DFT results

Ba2Au3Sn4As (P-4m2); PBEsol (remark: without LO-TO splitting); top zone-centre optical mode 160 1/cm
Na2NiCl5 (I4mm); r²SCAN+SOC; largest local magnetic moment (spin contribution) 0.850 Bohr magnetons; maximum magnitude of the site-projected orbital moment 0.020 Bohr magnetons
Mn3Ag4In (I4/mmm); MACE-MPA-0 (machine-learned potential) (remark: not the ground state); bulk modulus 76 GPa
germanium dioxide (Fm-3m); optPBE-vdW; volume per atom 9.5 Å^3/atom [expt.: GeO2 (P42/mnm): volume 9.21 Å³/atom (diffraction)]
Ti6Y2N (P-3m1), P = 4.5 GPa; PBEsol; electronic DOS in a window of about ±0.2 eV centered on the Fermi energy 1.084 states/eV per atom
moganite (silica) (C2/c), sheared by +4.5% between the [010] and [001] axes; r2SCAN; effective mass of electrons 0.50 mₑ [expt.: SiO2 (amorphous): electron mass 0.5 m_e (film, tunnelling effective mass, thermally grown thin oxide, Fowler-Nordheim tunnelling)]
CrNb4 (C2/m); r²SCAN+rVV10; electronic DOS in a window of about ±0.2 eV centered on the Fermi energy 1.129 states/eV per atom
MnSbS2Br (C2/m), biaxial ε_∥ = -3%, (001) plane; r2SCAN; distance from antimony to the furthest atom in its first coordination sphere 2.986 angstrom; strain perpendicular to the (001) plane 2.685 %
SrPbSCl2 (P2/m); rev-vdW-DF2; heat of formation -1.80 eV per atom
CrWO4 (P-1); HSE06; largest local magnetic moment (spin contribution) 2.853 Bohr magnetons
high-pressure uranium trioxide, sheared by +5.4% between the [100] and [010] axes; r²SCAN+SOC; calculated lowest direct bandgap 1.790 eV [expt.: unstrained UO3 (P21): band gap 2.17 eV (experimental value quoted from Idriss)]
C2H6Cl5TaS (Cmc2_1); r²SCAN+D3(BJ); heat of formation -0.81 eV per atom
MnAlSn (P4/nmm); PBEsol; C33 182.0 GPa; C44 53.65 GPa; largest local magnetic moment (spin contribution) 2.038 Bohr magnetons; magnetocrystalline anisotropy energy (positive for an easy axis) 0.026 meV/atom; magnetocrystalline anisotropy energy per unit volume (positive values favor an easy axis) 0.244 MJ/m³; orbital contribution to the magnetic moment of the most magnetic element 0.029 Bohr magnetons
CdScPS (R3m); OFR2; effective mass of electrons 0.26 mₑ
ZrCo2Al (Fm-3m); r2SCAN; electronic DOS in a window of about ±0.2 eV centered on the Fermi energy 0.328 states/eV per atom; mean Fermi velocity ⟨v_F⟩ 4.436 10⁵ m/s; spin polarization around the Fermi energy 95.03 %; modulus of rigidity (Hill average) 92.64 GPa; Young's modulus (Voigt–Reuss–Hill average) 234.9 GPa; C11 279.8 GPa
Zr2TiS4Se2 (P3m1); r²SCANh; calculated lowest direct bandgap 0.826 eV
Fe3Ni7 (C2/m); HSE03; electronic DOS in a window of about ±0.2 eV centered on the Fermi energy 0.211 states/eV per atom; spin polarization around the Fermi energy 0.05 %; largest local magnetic moment (spin contribution) 3.474 Bohr magnetons
HfTiNb2Si8 (P2); rev-vdW-DF2; electronic DOS in a window of about ±0.4 eV centered on the Fermi energy 0.285 states/eV per atom
Pb6CdSnSe8 (P2/m), under uniaxial strain of -0.5% in the [100] direction; PBEsol; E_strain 0.112 meV/atom; uniaxial stress σ (positive in tension) -0.232 GPa
SnTa2Se4 (C2/m); WC; calculated VBM–CBM gap 0.00 eV
Sr4TiGeO8 (Cmmm); MACE-MPA-0 (machine-learned potential); modulus of rigidity (Hill average) 73.00 GPa; Young's modulus (Voigt–Reuss–Hill average) 183.0 GPa; polycrystalline Poisson's ratio ν (Hill average) 0.253; isotropic aggregate V_P 6.513 km s⁻¹; transverse wave speed c_T in a polycrystalline solid 3.744 km s⁻¹; Debye temperature from elastic constants 518.1 K
TiMoNiSi3 (Amm2); OFR2; electronic DOS in a window of about ±0.2 eV centered on the Fermi energy 0.697 states/eV per atom
CrO2Cl2 (P2_1), P = 1 GPa; LC-ωPBE; calculated VBM–CBM gap 8.85 eV
Ir7Pd2 (P-62m); PBEsol; bulk modulus 329 GPa